Simulation summary

| Compound | Space group | System | Theory | Remark | Result | measured |
|---|---|---|---|---|---|---|
| lead zinc selenide PbZnSe₂ | Pmn2₁ | - | GGA-PBEsol | - | average electron effective mass 0.33 m₀ | - |
| indium aluminum nitride In₂AlN₃ | P6₃mc | - | r²SCAN | without LO-TO splitting | top zone-centre optical mode 804 cm⁻¹ | - |
| Ga₃Hg₃I₃Se₂Te | P31m | - | PBEsol+D4 | - | average electron effective mass 0.11 m₀ | - |
| NbPdGe | I4mm | - | r²SCAN+SOC | - | formation energy from the elements -0.25 eV atom⁻¹ | - |
| In2Al2AsBi3 | R3m | - | OFR2 | doubtful: it includes the strain energy of another functional's geometry | formation energy from the elements -0.07 eV atom⁻¹ | - |
| rubidium gold iodide Rb₂AuI | P4/mmm | - | HSE | - | crystal density 5.015 g/cm3; mean NN distance 3.746 Å; lattice parameter a 4.347 Å; lattice constant c 8.671 Å; average of the 8 shortest interatomic distances from the I site 3.792 Å | - |
| hafnium titanium nitride HfTi₅N₆ | P4/mmm | - | PET-OMat-S (machine-learned potential) | - | atomic volume 10.0 Å3/atom | - |
| Cs₄CuO₂RbTe | P4/mmm | lattice fixed to that of Cs₄RbCuO₂Se | HSE | - | calculated direct band gap 2.031 eV | - |
| strontium niobium oxide Sr₂NbO₄ | I4/mmm | uniaxial strain ∥ [110]: +1% | HSEsol | - | calculated energy gap 0.00 eV | - |
| GeO₂ | I4/m | - | HSE | without LO-TO splitting | top zone-centre optical mode 848 cm⁻¹ | GeO2 (rutile-type, P42/mnm): highest zone-centre phonon 873 cm⁻¹ (300 K, micro-Raman spectroscopy) |
| intermetallic TiNi₂Pt₂ | C2/m | - | SevenNet-l3i5 (machine-learned potential) | - | isotropic aggregate V_S 2.027 km s⁻¹; θ_D^el 284.5 K | - |
| AlCdSbSe | R3m | - | MACE-MPA-0+D3(BJ) (machine-learned potential) | - | C44 14.31 GPa; ν_VRH 0.348; isotropic aggregate V_P 3.818 km s⁻¹; isotropic aggregate V_S 1.844 km s⁻¹; θ_D^el 202.0 K | - |
| ordered CdS₀.₂₅Se₀.₇₅ | Pm | -1.6% isotropic strain within the (001) plane | GGA-PBEsol | - | lowest zone-center optical phonon frequency (negative if imaginary) 30.84 cm⁻¹ | - |
| ScTiP | P4/nmm | - | WC | - | density of states within about 0.2 eV of the Fermi energy 0.936 states/eV per atom | - |
| francium gold bromide Fr₄AuBr₃ | Cmmm | - | HSE | - | lattice parameter a 10.63 Å; b 15.02 Å; lattice constant c 5.307 Å; crystal density 5.206 g/cm3; mean NN distance 3.753 Å | - |
| lanthanum indium sulfide LaInS₂ | R3̄m | - | r²SCAN | - | formation energy from the elements -1.47 eV atom⁻¹ | - |